First-principles data

compound  space group  system  measured  method  remark  cell volume per atom [Å³ per atom]
Nb5Ni  P4/mmm, No. 123  -  Nb5Ni (Fd-3m): volume = 16.44 Å³/atom (diffraction)  PBEsol  -  16.4
TiP2O6F2  P-3m1  -1.5% biaxial strain in the (0001) plane  -  rVV10  -  12.9
antifluorite magnesium methanide  -  -  -  PBEsol  -  13.3
CsKAsF6  P3m1, No. 156  -  -  LDA  doubtful: it relaxed to a cell whose proportions differ from the given one's by over 8%  15.5
BaAuGa2Si  I4mm  -  -  r2SCAN  -  22.0
Li5GaO4 (pentalithium gallate)  P2/m, No. 10  -  Li5GaO4 (Pbca): volume = 9.60 Å³/atom (diffraction)  HSE06  -  8.1
Cu7Si  Fm-3m, No. 225  +1% uniaxial strain along [110]  -  PET-OMAD-S (machine-learned potential)  -  11.5
LiNbO3-type MgTiO3  R3c  -  MgTiO3 (R-3): volume = 10.26 Å³/atom (diffraction)  MACE-MPA-0 (machine-learned potential)  -  10.6
In4AlPSb4  R3m, No. 160  -  -  PBEsol  -  31.6
AlBAs2  P-4m2  -1.5% biaxial strain in the (001) plane  -  PET-MAD-S 1.6 (machine-learned potential)  -  17.7
SrPd2Al3  P6/mmm  -  -  PBEsol  -  18.5
Ba2HfSe4  I4/mmm  -  -  HSE06  -  31.2